Simulation summary

r2SCAN+rVV10 gives Y2MgSe4 (space group Fd-3m) a bulk modulus K of 58 GPa.
r²SCAN predicts that MnPt12In3 (space group No. 123) has a bulk modulus K of 220 GPa.
r²SCAN gives Mn2Ir (space group Pnma) a bulk modulus K of 158 GPa.
r²SCAN gives SrMgRu2Ge2 (space group P4mm) a bulk modulus K of 67 GPa.
Experimentally, GaSe (P-6m2) has a bulk modulus of 28.6 GPa (the Reuss average, which is a lower bound, from measured elastic constants). r2SCAN+rVV10 gives gallium monoselenide (space group No. 12) a bulk modulus K of 28 GPa.
r²SCAN gives Li3DySb2 (space group P-3m1) a bulk modulus K of 47 GPa.
r²SCAN gives Cs2Sr2(CO3)3 (space group No. 199) a bulk modulus K of 43 GPa.
r2SCAN+rVV10 gives La2IrS (space group No. 166) a bulk modulus K of 82 GPa.
r²SCAN gives Mo2Ni3Pt4 (space group C2/m) a bulk modulus K of 272 GPa.
r²SCAN predicts that SrScO(BO3) (space group Pnma) has a bulk modulus K of 121 GPa.
r²SCAN predicts that ScGa7N8 (space group No. 8) has a bulk modulus K of 187 GPa.
r²SCAN gives La5Gd3O12 (space group No. 1) a bulk modulus K of 127 GPa.
r²SCAN predicts that Y2Co2In (space group Cmmm) has a bulk modulus K of 76 GPa.
r2SCAN+rVV10 predicts that Pr2BiN (space group No. 129) has a bulk modulus K of 67 GPa.
r²SCAN predicts that Cs2LiVO4 (space group Cmc21) has a bulk modulus K of 32 GPa.
r2SCAN+rVV10 gives SrY2Se4 (space group No. 62) a bulk modulus K of 56 GPa.
r²SCAN predicts that MnPt6Ga (space group No. 123) has a bulk modulus K of 232 GPa.
r²SCAN gives barium metagermanate (space group No. 189) a bulk modulus K of 57 GPa.
r²SCAN gives Ti5Co4Ir (space group No. 123) a bulk modulus K of 177 GPa.
r²SCAN predicts that LaTiGe3 (space group No. 194) has a bulk modulus K of 97 GPa.
r2SCAN+U predicts that MnGaTaO6 (space group P42nm) has a bulk modulus K of 236 GPa.
r2SCAN+rVV10 gives Rb2NaPuBr6 (space group No. 14) a bulk modulus K of 18 GPa.
r²SCAN predicts that Mg2Cu6Al5 (space group No. 200) has a bulk modulus K of 113 GPa.
r2SCAN+U predicts that MgVSiO5 (space group No. 1) has a bulk modulus K of 130 GPa.